DFT results

Formula, Symmetry, Case, measured, Functional, Atomic volume [A^3/atom]
MgCu2SiO4, P-3m1, -, -, DFT (PBE), 11.0
ScY2Al3N6, P3m1, -, -, r2SCAN meta-GGA, 13.5
W2MoO9, "Cmmm, No. 65", -, -, DFT (PBE), 15.4
ordered Ti0.5Hf0.5Si2, "F222, No. 22", -, -, DFT (PBEsol), 14.8
Cr2HfZrN4, "P2/m, No. 10", -, -, DFT (PBE), 10.3
TaIrCo2, "P4/mmm, No. 123", at p = 15 GPa, -, r2SCAN+rVV10, 12.2
GdCu6Zn2In4, "Immm, No. 71", -, -, PBE+U, 16.9
ordered PbS0.5Se0.5, "Pmm2, No. 25", uniaxially strained by -0.5% along [010], -, DFT (PBE), 28.7
alpha-CuInSe2, -, at p = 2 GPa, CuInSe2 (I-42d) at ambient pressure: volume 24.24 Å³/atom (diffraction), r2SCAN meta-GGA, 23.8
Hf2ZrSiO8, "Cm, No. 8", at p = 7.5 GPa, -, PET-OMat-S (machine-learned potential), 11.8
RuRhPtNi, "Pmmm, No. 47", -, -, DFT (PBEsol), 13.2
CdS, "P63mc, No. 186", -, CdS (F-43m): volume 24.81 Å³/atom (diffraction), Stillinger-Weber (force field), 24.8
SrZrN2, "P4/nmm, No. 129", at p = 20 GPa, -, PET-MAD-S 1.6 (machine-learned potential), 14.8
rutile FeF2, P42/mnm, +1% uniaxial strain along [100], unstrained FeF2 (P42/mnm): volume 12.16 Å³/atom (diffraction), PET-OMat-S (machine-learned potential), 12.8
Na2CaOF2, "P4/mmm, No. 123", uniaxially strained by -0.5% along [001], -, revPBE+D3(BJ), 16.9
CoPt3Cu2, "P3m1, No. 156", "biaxial ε∥ = -3%, (11-20) plane", -, DFT (PBEsol), 12.9
YNbO4, P21, -1% biaxial strain in the (001) plane, unstrained YNbO4 (C2/c): volume 12.36 Å³/atom (diffraction), r2SCAN meta-GGA, 11.8
hcp Mg, -, -, volume 23.79 Å³/atom (diffraction), DFT (PBE), 22.9
rhombohedral perovskite BiAlO3, -, "biaxial ε∥ = -1%, (0001) plane", -, DFT (PBEsol), 10.8
Ge2InSbTe5, "Cm, No. 8", -, -, DFT (PBEsol), 29.1
BaSr2Ti3O9, "P4/mmm, No. 123", -, -, PET-OMat-S (machine-learned potential), 12.5
ordered Cd0.5Zn0.5O, "Pmc21, No. 26", -, -, DFT-LDA, 13.5
ordered Si0.5Ge2.5N4, "Pm, No. 6", "biaxial ε∥ = +2%, (001) plane", -, PET-OMAD-S (machine-learned potential), 12.3
FeCo, "R-3m, No. 166", -, FeCo (Pm-3m): volume 11.66 Å³/atom (diffraction), DFT (PBEsol), 10.7